{"formula": "In5AlP6", "sg": "P3m1", "case": "fixed In5AlAs6 cell", "xc": "DFT-HSE06", "theoretical smallest direct gap [eV]": 1.075}
{"formula": "LiNCO", "sg": "Cmcm", "xc": "GW (G0W0 from PBE)", "theoretical smallest direct gap [eV]": 7.912}
{"formula": "Sc3AlN4", "sg": "Pm-3m", "case": "under an applied pressure of 10 GPa", "xc": "PBE0", "theoretical smallest direct gap [eV]": 2.040}
{"formula": "α-cristobalite silica", "sg": "P41212", "case": "under uniaxial strain of +1% in the [001] direction", "xc": "DFT-PBEsol", "theoretical smallest direct gap [eV]": 5.567, "observed": "unstrained SiO2 (P42/mnm): optical gap = 8.75 eV (single crystal, 290 K, optical absorption threshold)"}
{"formula": "MgSnBr6", "sg": "R-3", "xc": "HISS", "theoretical smallest direct gap [eV]": 2.643}
{"formula": "InGa3AlAs2Sb3", "sg": "Cm", "case": "under an applied pressure of 1.5 GPa", "xc": "TASK", "theoretical smallest direct gap [eV]": 1.100}
{"formula": "wurtzite-stannite Cu2CdSiS4", "case": "under uniaxial strain of -1.5% in the [010] direction", "xc": "evGW@r2SCAN", "remark": "doubtful: the differences between the cells may be largely numerical noise or rounding", "theoretical smallest direct gap [eV]": 2.068, "observed": "unstrained Cu2CdSiS4 (Pmn21): optical gap = 2.52 eV (at an unstated temperature, by diffuse reflectance spectroscopy)"}
{"formula": "MgBeGe2As4", "sg": "I-4", "xc": "DFT-HSE06", "theoretical smallest direct gap [eV]": 1.516, "hole mass (harmonic mean over directions) [m_e]": 0.204}
{"formula": "Rb3CuI2", "sg": "Immm", "case": "(001) in-plane biaxial strain of +1%", "xc": "DD-RSH-CAM", "theoretical smallest direct gap [eV]": 3.825}
{"formula": "Rb2K3AgO2Te", "sg": "Pmm2", "case": "biaxially strained by +3% in the (100) plane, cell otherwise fixed", "xc": "DD-RSH-CAM", "theoretical smallest direct gap [eV]": 3.661}
{"formula": "MgGa2SiN4", "sg": "I-42m", "case": "under an applied pressure of 6 GPa", "xc": "GW (G0W0 from r2SCAN)", "theoretical smallest direct gap [eV]": 5.058}
{"formula": "SrMgO2", "sg": "P4/nmm", "xc": "B3PW91", "theoretical smallest direct gap [eV]": 5.297}
{"formula": "In3AlAsSb3", "sg": "P3m1", "case": "fixed Ga3AlAsSb3 cell", "xc": "HSE12s", "theoretical smallest direct gap [eV]": 0.391}
{"formula": "Cs2Cu2Cl2IBr", "sg": "Amm2", "case": "+4.5% uniaxial strain along [001], other dimensions held", "xc": "DD-RSH-CAM", "theoretical smallest direct gap [eV]": 5.196}
{"formula": "Ir2SbAsSe2", "sg": "P21", "xc": "DFT-HSE06", "theoretical smallest direct gap [eV]": 2.130}
{"formula": "Ba2LaTaSe6", "sg": "R-3", "xc": "DFT-PBEsol", "theoretical smallest direct gap [eV]": 0.769}
{"formula": "AuRhO2", "sg": "P63/mmc", "xc": "HSE12s", "theoretical smallest direct gap [eV]": 2.797, "hole mass (harmonic mean over directions) [m_e]": 1.084, "shear modulus (Hill average) [GPa]": 65.15, "Young's modulus (Hill average) [GPa]": 176.5, "elastic constant C11 [GPa]": 291.1, "elastic constant C12 [GPa]": 117.2}
{"formula": "Cs2Sr2PBi", "sg": "P4mm", "xc": "HSE12", "theoretical smallest direct gap [eV]": 1.719}
{"formula": "KRhSe2", "sg": "R-3m", "xc": "DD-r2SCANH", "theoretical smallest direct gap [eV]": 1.747}
{"formula": "Mg3Zn3S4Se2", "sg": "P3m1", "xc": "DFT-r2SCAN", "theoretical smallest direct gap [eV]": 2.339}
{"formula": "Hf3PtSe6Te2", "sg": "P2/m", "xc": "r2SCAN+D3(BJ)", "remark": "doubtful: the gap is so narrow that the bands may be crossed or inverted", "theoretical smallest direct gap [eV]": 0.083}
{"formula": "ZnSe (zinc selenide)", "sg": "P42/mnm", "xc": "DFT-HSE06", "theoretical smallest direct gap [eV]": 2.547, "observed": "ZnSe (F-43m): band gap = 2.6 eV (0 K)"}
{"formula": "CdPbSSe", "sg": "P3m1", "xc": "DFT-HSE06", "theoretical smallest direct gap [eV]": 1.833, "hole mass (harmonic mean over directions) [m_e]": 1.011}
{"formula": "MgCa3O4", "sg": "Cmmm", "xc": "PBEsol+D3(BJ)", "theoretical smallest direct gap [eV]": 3.892}
{"formula": "Al5P3As2", "sg": "Imm2", "xc": "DFT-HSE06", "theoretical smallest direct gap [eV]": 2.028}
{"formula": "GaB3As3Sb", "sg": "P3m1", "xc": "optB88-vdW", "remark": "doubtful: the gap is so narrow that the bands may be crossed or inverted", "theoretical smallest direct gap [eV]": 0.136}
{"formula": "CdSe (cadmium selenide)", "sg": "R3m", "xc": "PBEsol0", "theoretical smallest direct gap [eV]": 2.018, "observed": "CdSe (α, P63mc): band gap = 1.74 eV (298 K)"}
{"formula": "TiSi2C3", "sg": "P63mc", "xc": "DD-r2SCANH", "theoretical smallest direct gap [eV]": 2.297}
{"formula": "stannite copper zinc germanium sulfide", "sg": "I-42m", "xc": "DFT-HSE06", "theoretical smallest direct gap [eV]": 1.704, "observed": "band gap = 2.25 eV (stannite, 300 K, direct)"}
{"formula": "Pt2P3N", "sg": "P21", "case": "-1.5% uniaxial strain along [010]", "xc": "PBE0", "theoretical smallest direct gap [eV]": 2.011}
{"formula": "K4OBrI", "sg": "I4mm", "xc": "DFT-HSE06", "theoretical smallest direct gap [eV]": 2.344}
{"formula": "CsCu2BiCl6", "sg": "R-3", "case": "under an applied pressure of 1.5 GPa", "xc": "WC", "theoretical smallest direct gap [eV]": 2.139}